Calculated properties

Q: What does DFT (PBE) give for orthorhombic ZnCd2S2Se (Imm2) (-2.4% biaxial strain in the (010) plane)?
A: The V/N is 25 Å³/atom.

Task: estimate the PET-OMat-S (machine-learned potential) result for CrMoC (I-4m2).
Answer: V/N 11 Å³/atom

Q: What does DFT (PBE) give for orthorhombic NbTa2AsO10 (Amm2)?
A: The V/N is 16 Å³/atom.

Task: estimate the DFT (PBEsol) result for tetragonal TaSbS5 (I4mm).
Answer: V/N 33 Å³/atom

Q: What does AM05 give for tetragonal aluminum phosphate (I-4) (+1.2% uniaxial strain along [110])?
A: The V/N is 15 Å³/atom.
As measured, unstrained AlPO4 (P3121) has a volume of 12.89 Å³/atom (diffraction).

Task: estimate the DFT (PBEsol) result for monoclinic Ir6MoTi5 (Pm) (+1.5% biaxial strain in the (010) plane).
Answer: V/N 15 Å³/atom

Task: estimate the GFN1-xTB (tight binding) result for body-centered cubic titanium (at 5 GPa).
Answer: V/N 17 Å³/atom
Measurements on Ti (Im-3m) at ambient pressure find a volume of 17.68 Å³/atom (298 K, diffraction).

Q: What does r²SCAN+D3(BJ) give for hexagonal MoTiS4 (P-6m2) (+1.5% biaxial strain in the (0001) plane)?
A: The V/N is 19 Å³/atom.

Task: estimate the PET-OMAD-S (machine-learned potential) result for InGa2Al2As5 (Cm).
Answer: V/N 24 Å³/atom

Task: estimate the rVV10 result for trigonal Ti2Pb2Te5 (P-3m1).
Answer: V/N 30 Å³/atom

Q: What does DFT (PBE) give for cubic NbTa3C4 (Pm-3m)?
A: The V/N is 11 Å³/atom.

Q: What does MACE-MPA-0 (machine-learned potential) give for MnGeS2 (C2/m) (-0.5% biaxial strain in the (001) plane)?
A: The V/N is 19 Å³/atom.

Q: What does DFT (PBEsol) give for tetragonal Nb2ZnSe6 (P42/mnm)?
A: The V/N is 23 Å³/atom.

Q: What does PET-OMat-S+D3(BJ) (machine-learned potential) give for orthorhombic NiNaKF4 (Fmm2) (+1% biaxial strain in the (110) plane)?
A: The V/N is 14 Å³/atom.

Q: What does DFT (PBEsol) give for tetragonal TiAl2BaO6 (P4/mmm)?
A: The V/N is 10 Å³/atom.

Task: estimate the DFT (PBE) result for monoclinic ZnCuO2 (Cm).
Answer: V/N 12 Å³/atom

Q: What does DFT-LDA give for LiYTe2 (R-3m)?
A: The V/N is 27 Å³/atom.

Q: What does DFT (PBEsol) give for tetragonal V4NbSi3 (I4/mcm) (+2.4% biaxial strain in the (001) plane)?
A: The V/N is 14 Å³/atom.

Task: estimate the DFT (PBEsol) result for tetragonal VCaSrO4 (I4mm) (-2.4% uniaxial strain along [001]).
Answer: V/N 12 Å³/atom

Q: What does r2SCAN meta-GGA give for orthorhombic zinc silicon phosphide (Pmm2)?
A: The V/N is 19 Å³/atom.

Task: estimate the rev-vdW-DF2 result for tetragonal FeBaCO2 (P4/mmm).
Answer: V/N 13 Å³/atom

Task: estimate the PET-OMat-S (machine-learned potential) result for orthorhombic VTa2C3 (Immm) (-0.75% biaxial strain in the (100) plane).
Answer: V/N 11 Å³/atom

Q: What does MACE-MPA-0 (machine-learned potential) give for W3MoO12 (I4mm) (at 6 GPa)?
A: The V/N is 14 Å³/atom.

Task: estimate the r2SCAN meta-GGA result for tetragonal silver thiophosphate (I-42m).
Answer: V/N 22 Å³/atom
As measured, Ag3PS4 (Pmn21) has a volume of 21.32 Å³/atom (diffraction).

Q: What does PW91 give for monoclinic NbTiHf2O8 (Cm)?
A: The V/N is 14 Å³/atom.

Task: estimate the r²SCAN+D3(BJ)-ATM result for RuSe2 (P-3m1).
Answer: V/N 19 Å³/atom
In experiments on RuSe2 (Pa-3), the volume is 17.41 Å³/atom (diffraction).

Task: estimate the GFN1-xTB (tight binding) result for Nb (Im-3m).
Answer: V/N 19 Å³/atom
Experiment gives it a volume of 18.07 Å³/atom (diffraction).

Task: estimate the PET-MAD-S 1.6 (machine-learned potential) result for orthorhombic Nb2ZrHfN4 (Pmm2).
Answer: V/N 11 Å³/atom

Q: What does PBE+D3(BJ) give for SnMgO2 (P21/m)?
A: The V/N is 16 Å³/atom.

Q: What does PET-MAD-S 1.6 (machine-learned potential) give for orthorhombic Hf2ScKO6 (Amm2) (at 5 GPa)?
A: The V/N is 13 Å³/atom.

Q: What does MACE-MPA-0 (machine-learned potential) give for hexagonal In9Co2K (P6/mmm)?
A: The V/N is 25 Å³/atom.
In the lab, it shows a volume of 23.63 Å³/atom (293 K, diffraction).

Task: estimate the PBE+D3(BJ) result for trigonal NbSeTe (P-3m1).
Answer: V/N 23 Å³/atom